Computed values

According to hybrid DFT (HSE06), the (110) surface of CaYAuSn (F$\bar{4}$3m) (d$_{slab}$ = 5.2 Å) has a calculated smallest direct gap of 0.721 eV.

According to HISS, W3Mo2S10 (Cm) has a calculated smallest direct gap of 2.254 eV.

According to HSEsol, a slab cut parallel to the (001) plane of Na$_2$TiO$_3$ (about 8 Å thick, with potassium in place of the outermost sodium) has a calculated smallest direct gap of 4.492 eV.

At the HSEsol level, the (010) surface of In$_2$Ga$_2$BAs$_5$ (Cm) (d$_{slab}$ = 5.9 Å) shows a calculated smallest direct gap of 0.970 eV.

At the rev-vdW-DF2 level, a free-standing 2D crystal of CdAt$_2$ (P$\bar{3}$m1) (3 layers thick) shows a calculated smallest direct gap of 1.425 eV.

According to HSEsol, the (010) surface of YAlO$_3$ (Pmc2$_1$) (d$_{slab}$ = 11.3 Å) has a calculated smallest direct gap of 5.156 eV.

According to hybrid DFT (HSE06), the (100) surface of In2AlPSb2 (I-4m2) (6.6 Å film) has a calculated smallest direct gap of 1.225 eV.

According to DFT (r2SCAN), In2STe2 (Imm2) has a calculated smallest direct gap of 1.512 eV.

At the r²SCAN+D3(BJ) level, the (001) surface of In2HfO5 (Cmcm) (16.1 Å film) shows a calculated smallest direct gap of 2.694 eV.

According to DFT (r2SCAN), the (11-20) surface of Mg2Cd3Se3Te2 (R3m) (6.6 Å film) has a calculated smallest direct gap of 2.169 eV.

According to hybrid DFT (HSE06), K$_2$HfH$_6$ (P$\bar{6}$2m) has a calculated smallest direct gap of 5.221 eV.

According to DFT (r2SCAN), the (100) surface of In$_2$Ga$_3$As$_3$Sb$_2$ (Imm2) (d$_{slab}$ = 4.2 Å) has a calculated smallest direct gap of 1.636 eV.

According to r²SCAN+SOC, the (11$\bar{2}$0) surface of Sr$_2$AsCl (R$\bar{3}$m) (d$_{slab}$ = 4.5 Å) has a calculated smallest direct gap of 1.552 eV.

According to r²SCAN+rVV10, the (100) surface of In$_2$GaP$_2$Sb (I$\bar{4}$m2) (d$_{slab}$ = 10.5 Å) has a calculated smallest direct gap of 0.716 eV.

According to hybrid DFT (HSE06), CuCdAlS$_3$ (Cm) has a calculated smallest direct gap of 1.941 eV.

At the DFT-LDA level, the (001) surface of IrSbTe (P2$_1$3) (d$_{slab}$ = 12.8 Å) shows a calculated smallest direct gap of 0.382 eV.

At the hybrid DFT (HSE06) level, the (010) surface of CdZn$_2$S$_3$ (Cc) (d$_{slab}$ = 17.6 Å) shows a calculated smallest direct gap of 3.005 eV.

At the HSE12+SOC level, the (001) surface of Y$_2$PbTe$_4$ (C2/m) (d$_{slab}$ = 20.4 Å) shows a calculated smallest direct gap of 1.114 eV.

According to hybrid DFT (HSE06), Ba$_2$Ti$_3$Se$_8$ (C2/m) has a calculated smallest direct gap of 1.204 eV.

According to DFT-LDA, a free-standing 2D crystal of Ga$_4$Se$_3$S (Cm) (1L) has a calculated smallest direct gap of 2.102 eV.

According to r²SCAN-L, Sn$_4$SSe$_7$ (Cm) has a calculated smallest direct gap of 1.019 eV.

At the r²SCAN+SOC level, FrZnAs (P$\bar{6}$m2) shows a calculated smallest direct gap of 0.383 eV.

At the hybrid DFT (HSE06) level, the (100) surface of Fr$_2$TaOCl$_5$ (I4mm) (d$_{slab}$ = 14.2 Å) shows a calculated smallest direct gap of 4.106 eV.

At the hybrid DFT (HSE06) level, the (11$\bar{2}$0) surface of Cs$_3$RbNa$_2$As$_2$ (P3m1) (d$_{slab}$ = 8.1 Å) shows a calculated smallest direct gap of 0.293 eV.

Experimentally, bulk KO3I (P1) has an optical gap of 4.02 eV (single crystal, 298 K, optical absorption edge). According to HSE06@PBE, the (010) surface of KO$_3$I (P2$_1$/m) (d$_{slab}$ = 9.6 Å) has a calculated smallest direct gap of 4.631 eV.

At the hybrid DFT (HSE06) level, a free-standing 2D crystal of Sn$_2$HfSiO$_6$ (R3) (2 layers thick) shows a calculated smallest direct gap of 4.220 eV.

According to hybrid DFT (HSE06), InGaTe$_3$ (P2$_1$/c) has a calculated smallest direct gap of 1.382 eV.

According to BEEF-vdW, the (100) surface of MgZn$_4$Se$_5$ (I$\bar{4}$) (d$_{slab}$ = 13.5 Å) has a calculated smallest direct gap of 1.187 eV.

At the r²SCAN+rVV10 level, Mg$_2$Cd$_3$S$_4$Te (R3m) shows a calculated smallest direct gap of 0.786 eV.

According to hybrid DFT (HSE06), the (110) surface of SrPbSe$_2$ (P4/mmm) (d$_{slab}$ = 15.4 Å) has a calculated smallest direct gap of 1.425 eV.

Experimentally, BeGeN2 (Pmc21) has a band gap of 4.9 eV (powder, diffuse reflectance). According to HISS, BeGeN$_2$ (Pna2$_1$) has a calculated smallest direct gap of 6.040 eV.

At the DFT (PBEsol) level, the (10$\bar{1}$0) surface of Ca$_2$Pd (P$\bar{6}$2m) (d$_{slab}$ = 6.8 Å) (remark: doubtful: the gap is so narrow that the bands may be crossed or inverted) shows a calculated smallest direct gap of 0.099 eV.